- IrTiGe (space group Pnma), treated as non-magnetic: r²SCAN bulk modulus B 205 GPa
- ScPb2CsO6 (space group P-31m): r2SCAN+rVV10 bulk modulus B 47 GPa
- hcp Re, treated as non-magnetic: r²SCAN bulk modulus B 388 GPa; vs experimental value: Re (P63/mmc): bulk modulus = 372 GPa (300 K)
- Nb3PS3 (space group P6_3/m): r²SCAN bulk modulus B 97 GPa
- Bi2Ba2O2Se3 (space group C2/m): r2SCAN+rVV10 bulk modulus B 44 GPa
- CuKS (space group Pnma): r2SCAN+rVV10 bulk modulus B 20 GPa
- Be2MnP2 (space group I-42d): r2SCAN+rVV10 bulk modulus B 83 GPa
- ScPt2Ge (space group P63/mmc): r²SCAN bulk modulus B 171 GPa
- Mo3P (space group I-42m): GGA-PBE bulk modulus B 256 GPa
- Ag2La (space group Imma): r²SCAN bulk modulus B 61 GPa
- cobaltite (CoAsS): GGA-PBE bulk modulus B 138 GPa
- VAs2 (space group C2/m): r²SCAN bulk modulus B 129 GPa
- RuLaP (space group P4/nmm): r²SCAN bulk modulus B 50 GPa
- OsV (space group Pm-3m), treated as non-magnetic: r²SCAN bulk modulus B 313 GPa
- ScZrNiSi2 (space group C2/m): r²SCAN bulk modulus B 145 GPa
- SiO2 (space group I-4m2): r²SCAN bulk modulus B 25 GPa; vs experimental value: SiO2 (rutile type, P42/mnm): bulk modulus = 306 GPa (single crystal, Brillouin scattering)